Simulation summary

| Formula | Symmetry | System | Theory | Remark | Result | measured |
|---|---|---|---|---|---|---|
| NbV₂TiO₈ | P2/m, #10 | at 5 GPa | LDA | - | DOS within ~0.4 eV of EF 0.530 states/eV per atom; spin polarization around the Fermi energy 64.61 %; maximum atom-resolved spin moment 1.048 μB | - |
| LuPO4 | P4/nbm | - | r²SCAN | - | mean atomic volume 10.4 Å³ per atom | LuPO4 (I41/amd): volume 11.44 Å³/atom (298 K, diffraction) |
| TaHf | Pm3̄m, #221 | biaxially strained by -1.5% in the (001) plane | GGA-PBEsol | - | DOS within ~0.2 eV of EF 1.800 states/eV per atom; Fermi-surface average of vF 4.375 10⁵ m/s; mean in-plane stress (negative in compression) -0.731 GPa | - |
| AlV₂ | I4/mmm, #139 | - | PET-OMat-S (machine-learned potential) | - | formation energy per atom -0.19 eV atom⁻¹ | - |
| tetragonal SrSnO3 | I4/mcm | at 1.5 GPa | GGA-PBEsol | - | computed bandgap 2.01 eV | SrSnO3 (Pnma) at ambient pressure: band gap 4.16 eV |
| thiourea (CH4N2S) | Pnma | at 8 GPa | SG4 | doubtful | harmonic average of the effective mass of holes over crystal directions 0.954 m_0 | - |
| Be₃MgSeTe₃ | R3m, #160 | - | GGA-PBEsol | - | bulk modulus K 56 GPa | - |
| C₆F₄I₂ | P2₁/c, #14 | at 2 GPa | LDA | - | computed bandgap 2.65 eV | - |
| Cd₃Hg₂Se₃Te₂ | R3m, #160 | - | GGA-PBEsol | - | mean atomic volume 30.8 Å³ per atom | - |
| Al₂InN₂As | P3m1, #156 | constrained to the InAl₂N₂P lattice | r²SCAN | - | mean NN distance 2.041 angstrom; avg. NN distance at the As site (4 neighbors) 2.322 angstrom | - |
| PbHg3SeTe3 | Pmm2 | - | r²SCAN | - | average electron effective mass 0.20 m_0 | - |
| C18H18Br2N2O2 | P-1 | - | sX-LDA | - | computed minimum direct energy gap 4.048 eV; harmonic average of the effective mass of holes over crystal directions 3.659 m_0 | - |